Formula	Symmetry	Method	Result	experiment
YNi2B2C	I4/mmm	B3LYP	G (polycrystalline average) 70.1 GPa; tensile modulus (isotropic) 186 GPa; orientation-averaged Poisson's ratio 0.325; C11 272 GPa; C12 128 GPa; C13 139 GPa	C11 294 GPa (single crystal, 300 K, resonant ultrasound spectroscopy), C12 143.9 GPa (77 K, ultrasonic phase method), C13 125 GPa (300 K, ultrasound)
hexagonal pentatitanium trisilicide	-	revTPSS	C33 294 GPa; C44 102 GPa; C66 93.4 GPa	C33 268 GPa (hexagonal Ti5Si3, 298 K), C44 93 GPa (hexagonal Ti5Si3, 298 K), C66 89.3 GPa (single crystal, rectangular parallelepiped resonance)
YbFe2O4	R-3m	r²SCAN+U	atomic volume 12 A^3/atom	volume 12.33 Å³/atom (diffraction)
orthorhombic calcium chloride	Pnnm	r²SCAN-L	cell length a 6.187 Å; lattice parameter b 6.465 Å; lattice constant c 4.128 Å	a = 6.24, c = 4.2 Å (on the paper's own axes)